Computed values

Crystal & Space group & Theory & Volume [Å³/atom] & experiment \\
\hline
MgPdGa & P$\bar{6}$2m & GGA-PBEsol & 16.0 & - \\
BaMg$_2$Ge$_2$ & I4/mmm & rVV10 & 25.5 & volume 24.71 Å³/atom (diffraction) \\
Y$_2$Ge$_3$ & C2/m & GGA-PBEsol & 21.0 & - \\
YTaO$_4$ & Pmn2$_1$ & GGA-PBEsol & 12.5 & YTaO4 (P2/c): volume 12.25 Å³/atom (diffraction) \\
LaYAg$_2$ & Fm$\bar{3}$m & GGA-PBEsol & 24.9 & - \\
MnFeS$_3$ & P2$_1$/m & GGA-PBEsol & 14.1 & - \\
Co$_2$PtNi$_2$ & C2/m & PET-OMat-S (machine-learned potential) & 11.9 & - \\
PtNiGe$_2$ & P2$_1$/m & GGA-PBEsol & 14.7 & - \\